First-principles data

NaI (Fm-3m) | optB86b-vdW | TO phonon at Γ 121 cm⁻¹; vs experimental value: zone-centre TO phonon = 117 cm⁻¹ (infrared reflectivity oscillator fit)
orthorhombic perovskite silver niobate (Pbcm) | rVV10 | formation energy -2.1 eV/atom
CaTe2O5 (P21/c) | PBE0 | calculated least direct gap 5.70 eV
Na2In2SiS6 (Cc) | rVV10 | volume 25 Å³/atom; vs experimental value: volume = 24.43 Å³/atom (293 K, diffraction)
NaBaP3O9 (P212121) | rev-vdW-DF2 | calculated band gap 5.4 eV
Eu3In2P4 (europium indium phosphide) (Pnnm) | LDA | formation energy -0.9 eV/atom
calcite-type VBO3 (R-3c) | r2SCAN+D3 | net magnetic moment 0.4 μB/atom; vs experimental value: net moment = 0.362 μB/atom (from static magnetisation)
Mg2GeSe4 (Pnma) | HSE06 | lattice constant a 13.536 Å | lattice constant b 7.836 Å | lattice constant c 6.330 Å
Ni3V2O8 (Cmce) | HSE06+D3 (remark: D3 may have made this false) | volume 10 Å³/atom; vs experimental value: volume = 10.65 Å³/atom (diffraction)
copper iron sulfide (CuFeS2) (I-42d) | r2SCAN (remark: with PBEsol+U's ε∞) | highest phonon at Γ with LO-TO splitting 383 cm⁻¹
CsCl-type YCu | revTPSS | volume 20 Å³/atom
Bi2MnTe4 (R-3m) | vdW-DF3-opt2 | bulk modulus 35 GPa